DFT results

[r2SCAN] In2AsSb [P3m1, no. 156]: atomic volume = 32 Å3/atom
[CHGNet 0.3.0 (machine-learned potential)] Cd3ZnSe4 [P-43m]: atomic volume = 28 Å3/atom
[MACE-MPA-0+D3(BJ) (machine-learned potential)] AlB7N8 [Cmm2, no. 35], under uniaxial strain of -0.5% in the [100] direction (remark: doubtful: it relaxed to a cell whose proportions differ from the given one's by over 8%): atomic volume = 10 Å3/atom
[PBE] MgSnZn2O4 [C2/m], at 4 GPa: atomic volume = 12 Å3/atom
[r2SCAN] KSrZrNbO6 [P4/nmm, no. 129]: atomic volume = 14 Å3/atom
[PBE+D3(BJ)] 3C-carborundum [F-43m, no. 216], under biaxial strain of +2% in the (001) plane: atomic volume = 11 Å3/atom [experimental value: unstrained SiC (F-43m): volume = 10.35 Å³/atom (diffraction)]
[MACE-MPA-0 (machine-learned potential)] Cr4MoN5 [R-3m, no. 166]: atomic volume = 9 Å3/atom
[r2SCAN] anatase hafnium(IV) oxide, under biaxial strain of +1% in the (001) plane: atomic volume = 14 Å3/atom [experimental value: unstrained HfO2 (P21/c): volume = 11.53 Å³/atom (diffraction)]
[EAM (force field)] Cu3Ni5 [I4/mmm, no. 139]: atomic volume = 11 Å3/atom
[PBE+D3(BJ)] NiPS3 [C2/m], +3% biaxial strain in the (001) plane: atomic volume = 18 Å3/atom
[MACE-MPA-0 (machine-learned potential)] Ni2PCl [P-4m2, no. 115], under biaxial strain of +2% in the (001) plane: atomic volume = 17 Å3/atom
[PET-OMAD-S (machine-learned potential)] GeSc2Se2Te2 [Imm2], -1% uniaxial strain along [010]: atomic volume = 25 Å3/atom
[r2SCAN] scandium [P6/mmm, no. 191]: atomic volume = 25 Å3/atom [experimental value: Sc (P63/mmc): volume = 25.00 Å³/atom (diffraction)]
[PBEsol] Fe2IrNi3B6 [Amm2, no. 38]: atomic volume = 8 Å3/atom
[r2SCAN] SnGeSb2Te5 [Cm, no. 8]: atomic volume = 33 Å3/atom
[PBEsol] wurtzite beryllium telluride: atomic volume = 22 Å3/atom
[revPBE+D3(BJ)] SnO [Pmn21], +2% uniaxial strain along [001] (remark: doubtful: it relaxed to a cell whose proportions differ from the given one's by over 8%): atomic volume = 18 Å3/atom [experimental value: unstrained SnO (P4/nmm): volume = 17.48 Å³/atom (diffraction)]
[PET-OMAD-S (machine-learned potential)] InB2N3 [Cmc2_1, no. 36]: atomic volume = 8 Å3/atom
[PBE+D3(BJ)] SnTiSSe3 [P3m1, no. 156]: atomic volume = 23 Å3/atom
[PBE+D3(BJ)] TiF2Br2 [Cmmm, no. 65], under biaxial strain of +1.6% in the (010) plane: atomic volume = 25 Å3/atom
[LDA] ilmenite-type lithium metaniobate [R-3, no. 148]: atomic volume = 11 Å3/atom [experimental value: volume = 11.26 Å³/atom (diffraction)]
[PBEsol] HfSiC2 [R3m, no. 160], under biaxial strain of -2% in the (0001) plane: atomic volume = 13 Å3/atom
[MEAM (force field)] MoPt [P-6m2, no. 187]: atomic volume = 15 Å3/atom
[PET-MAD-S 1.6 (machine-learned potential)] Ti3MoSi3Ge [Pm, no. 6], under uniaxial strain of -3% in the [100] direction: atomic volume = 15 Å3/atom